Simulation summary

hybrid DFT (HSE06) gives Li3N (P63/m) a volume per atom of 10.2 Å³/atom. In experiments on Li3N (P6/mmm), the volume is 11.36 Å³/atom (diffraction).
hybrid DFT (HSE06) gives ordered AgAu2In1.5Ga1.5O6 (No. 12) a volume per atom of 13.4 Å³/atom.
DFT (r2SCAN) predicts that Li4Ir3Al5 (No. 44) has a volume per atom of 13.5 Å³/atom.
DFT (r2SCAN) gives Nb2ReNi9 (No. 12) a volume per atom of 11.8 Å³/atom.
r²SCANh predicts that K15N16O16ClF32 (No. 1) has a volume per atom of 15.9 Å³/atom.
DFT (r2SCAN) gives MgTaZn6 (No. 225) a volume per atom of 15.1 Å³/atom.
hybrid DFT (HSE06) gives In2Si2O7 (C2/m) a volume per atom of 12.0 Å³/atom. In experiments on In2Si2O7 (C2/m), the volume is 11.89 Å³/atom (300 K, diffraction).
r²SCAN+rVV10 gives ordered Hg0.25Zn0.75O (No. 4) a volume per atom of 12.9 Å³/atom.
DFT (r2SCAN) gives LaTa3O9 (No. 11) a volume per atom of 13.2 Å³/atom. As measured, LaTa3O9 (Pnma) has a volume of 12.11 Å³/atom (diffraction).
hybrid DFT (HSE06) gives La3P2N (No. 62) a volume per atom of 25.9 Å³/atom.
DFT (r2SCAN) gives Cs2Mo3O10 (No. 15) a volume per atom of 19.5 Å³/atom.
r²SCAN+rVV10 gives RbK3AcBi3S8 (R32) a volume per atom of 28.4 Å³/atom.
DFT (r2SCAN) predicts that TiNiSi-type LaPtSn (Pnma) has a volume per atom of 24.2 Å³/atom. In the lab, it shows a volume of 23.63 Å³/atom (diffraction).
DFT (r2SCAN) gives Mg3Mn2Ti5N10 (No. 8) a volume per atom of 9.6 Å³/atom.
DFT (r2SCAN) gives Ti2SiSe2 (P-3m1) a volume per atom of 20.6 Å³/atom.
HSEsol predicts that Si6P2S9 (C2) has a volume per atom of 20.3 Å³/atom.
HSEsol predicts that Mg15AlTe8Se8 (Cm) has a volume per atom of 29.2 Å³/atom.
DFT (r2SCAN) gives Sc2Ni2In (No. 71) a volume per atom of 17.1 Å³/atom.
hybrid DFT (HSE06) predicts that NaLi2Gd2AlSi2O8F4 (Ibca) has a volume per atom of 11.0 Å³/atom.
DFT (r2SCAN) gives Ca2As2O7 (P21/m) a volume per atom of 14.6 Å³/atom.
DFT (r2SCAN) gives CuAlGe2P4 (Pc) a volume per atom of 19.4 Å³/atom.
r²SCAN+rVV10 gives AgMgCdAlS4 (I-4) a volume per atom of 22.3 Å³/atom.
DFT (r2SCAN) gives PbMg39O40 (No. 69) a volume per atom of 9.5 Å³/atom.
DFT (r2SCAN) predicts that protactinium(V) fluoride (No. 36) has a volume per atom of 17.1 Å³/atom.